PET-MAD-S 1.6 (machine-learned potential) predicts that Zr2Cu2GeSiSb2 (space group P-4m2) has a min. optical phonon freq. at Γ (imag. as negative) of 72.77 cm^-1.

r²SCAN+D3(BJ) gives SrBi2O4 (space group C2/m, No. 12) (uniaxial [001] strain of +1%) (remark: without LO-TO splitting) an ω_max(Γ) of 681 cm^-1.

PET-MAD-S 1.6 (machine-learned potential) gives KInSi (space group P-6m2, No. 187) a G_VRH of 22.62 GPa, an isotropic Young's modulus in the Voigt–Reuss–Hill (VRH) scheme of 55.39 GPa, a c11 of 95.83 GPa, a c12 of 32.02 GPa, a c13 of 2.24 GPa and a c33 of 56.91 GPa.

HSE06+D3(BJ) gives Au4H4Se3S (space group Cm) an enthalpy of formation of -0.02 eV/atom.

PBEsol predicts that MoAl (space group Fd-3m, No. 227) (remark: doubtful: two programs disagree under PBEsol) has a λ_ep of 0.215.

PET-OMat-S (machine-learned potential) gives NbCo5 (space group F-43m) (at 6 GPa) (remark: without LO-TO splitting) an ω_max(Γ) of 404 cm^-1.

PBEsol gives Mg7Sn (space group P-6m2, No. 187) an enthalpy of formation of -0.06 eV/atom.

HSE06 gives LiVO3 (space group Cm) a calculated minimum vertical band gap of 4.525 eV. Measurements on LiVO3 (C2/c) find a band gap of 3.1 eV (powder, 295 K, diffuse reflectance).

PBEsol predicts that HgSn3Te3Se (space group Amm2, No. 38) has a bulk modulus B of 32 GPa.

PBEsol predicts that Ta5Cr (space group P4/mmm) has a min. optical phonon freq. at Γ (imag. as negative) of 45.37 cm^-1.

WC predicts that Mg3GaO (space group Pm-3m, No. 221) has a density of states N(E) averaged over approximately E_F ± 0.2 eV of 0.290 states/eV per atom.

r2SCAN gives Ti2VC3 (space group P-3m1) a cell volume per atom of 9.7 Å³/atom.

BEEF-vdW gives Si6CSn2Ge3 (space group C2, No. 5) a cell volume per atom of 21.3 Å³/atom.

SevenNet-l3i5 (machine-learned potential) predicts that Ti4ZrN4 (space group I4/m, No. 87) has a min. optical phonon freq. at Γ (imag. as negative) of 179.9 cm^-1.

LDA gives Ti3Ga (space group Pm-3m, No. 221) a cell volume per atom of 15.1 Å³/atom. When Ti3Ga (P63/mmc) is measured, the volume is 16.54 Å³/atom (diffraction).

PBEsol gives AlSb (space group P42/mnm) (remark: doubtful) a ⟨ε_∞⟩ of 11.15 and a directionally averaged long-wavelength refractive index of 3.340. Experimentally, AlSb (cubic, F-43m) has an electronic permittivity of 10.24. Experimentally, AlSb (zincblende, F-43m) has a refractive index of 3.4 (300 K).

PBEsol predicts that Ti6TaSiC4 (space group P-6m2, No. 187) has a min. optical phonon freq. at Γ (imag. as negative) of 29.47 cm^-1.

HSE06 gives kesterite Cu2ZnGeS4 (space group I-4) an enthalpy of formation of -0.59 eV/atom.

LDA predicts that RuIr2Si2 (space group P-3m1) has an enthalpy of formation of -0.53 eV/atom.

HSE06 gives Cs2Mg2PSb (space group P4mm) a calculated minimum vertical band gap of 1.647 eV.

MACE-MPA-0 (machine-learned potential) predicts that TmBi2S4Br (space group P4/mmm, No. 123) (remark: without LO-TO splitting) has an ω_max(Γ) of 291 cm^-1.

HSE06 predicts that GaAl4P2As3 (space group R3m, No. 160) has a calculated minimum vertical band gap of 2.402 eV and a hole effective mass m_h* harmonically averaged over directions of 0.265 mₑ.

r2SCAN predicts that θ-Al2O3 (uniaxial [100] strain of +0.8%) has a cell volume per atom of 9.4 Å³/atom. Experimentally, unstrained Al2O3 (C2/m) has a volume of 9.37 Å³/atom (diffraction).

PBEsol predicts that K2CdO2 (space group I4/mmm, No. 139) has a cell volume per atom of 21.1 Å³/atom. Experiment gives K2CdO2 (Pbcn) a volume of 19.20 Å³/atom (diffraction).